formula & symmetry & system & functional & remark & result & lab value \\
\hline
trigonal CuSnSb & P3m1, trigonal & neutral Sn interstitial (Sn_i), vs. pure elements, 27 atoms/cell & optB88-vdW & doubtful: it includes the strain energy of another functional's geometry & E_form -0.15 eV & - \\
HfTiSe4 & Imma & (110) surface, 7.7 Å film & vdW-DF-cx & - & ionization energy 5.34 eV & - \\
tetragonal Ti3VC2N2 & P4/mmm, tetragonal & - & DFT (r2SCAN) & - & length of lattice vector a 4.221 angstrom; unit-cell parameter c 4.264 angstrom & - \\
orthorhombic ScBiO3 (1 0 0) surface & Pnma, orthorhombic & 8.8 Å thick & r²SCAN+D3(BJ)-ATM & - & surface energy σ 1.13 J/m² & - \\
hexagonal Zr3RhCo2Ga3 & P-62m, hexagonal & - & DFT (PBEsol) & - & N(E) within ~0.2 eV of EF 0.672 states/eV per atom; Voigt–Reuss–Hill shear modulus 61.30 GPa; isotropic Young's modulus in the Voigt–Reuss–Hill (VRH) scheme 163.5 GPa; second-order elastic constant C11 256.3 GPa; second-order elastic constant C12 109.4 GPa; second-order elastic constant C13 144.2 GPa & - \\
HfPtGe & P-62m & (10-10) surface, 11.6 Å film & DFT (PBEsol) & - & N(E) within ~0.2 eV of EF 0.711 states/eV per atom & - \\
double perovskite Sr2CoNbO6 & Fm-3m, cubic & neutral Sr vacancy (V_Sr), calculated in a cell of 40 atoms & DFT (PBEsol) & doubtful & net magnetic moment of the simulation cell (spin only) 2 Bohr magnetons & - \\
monoclinic Sr2MnWO6 & P2_1/c, monoclinic & - & DFT (PBEsol) & not the ground state & calculated E_gap (HOMO-LUMO) 0.000 eV & - \\
cubic Ba2ZrTiO6 & Fm-3m, cubic & neutral Zr on the Ba site (Zr_Ba), calculated in a cell of 30 atoms & DFT (PBEsol) & doubtful: the moment doesn't fit the electron count, so bands are partly filled on this k-mesh & calculated largest Eg near the Fermi energy 2.769 eV; calculated E_gap (HOMO-LUMO) 0.000 eV & undoped Ba2ZrTiO6 (alloy, Pm-3m): band gap 3.3 eV (diffuse reflectance) \\
trigonal Zr6IrTe2 & P31m, trigonal & neutral Zr vacancy (V_Zr) (14-fold site), vs. pure elements, 27 atoms/cell & OFR2 & doubtful: it includes the strain energy of another functional's geometry & E_form 2.68 eV & - \\
monoclinic ScGaN2 (0 1 0) surface & Cm, monoclinic & 5.1 Å thick & DFT (r2SCAN) & - & surface energy σ 1.59 J/m² & - \\
Au4Cu2Zn3 & C2/m & (001) surface, 5.9 Å film & DFT (r2SCAN) & - & surface energy σ 0.92 J/m² & - \\
BaCa2Mg & - & (110) film, about 12 Å thick (on the ordered crystal's own axes), with La for the outermost Ca & DFT (PBEsol) & - & work function 2.77 eV & - \\
cubic Ca6TaO8 & Fm-3m, cubic & Sb dopant on a Ca site (Sb_Ca), x_Sb = 16.7% & hybrid DFT (HSE06) & - & N(E) within ~0.4 eV of EF 0.000 states/eV per atom & - \\
Hf5CN4 & C2/m & (100) surface, 13.9 Å film & MACE-MPA-0 (machine-learned potential) & - & surface energy σ 2.49 J/m² & - \\
orthorhombic Co2Ni2GeSi3 (1 1 0) surface & Fmm2, orthorhombic & 8.8 Å thick & hybrid DFT (HSE06) & - & calculated band gap Eg 0.00 eV & - \\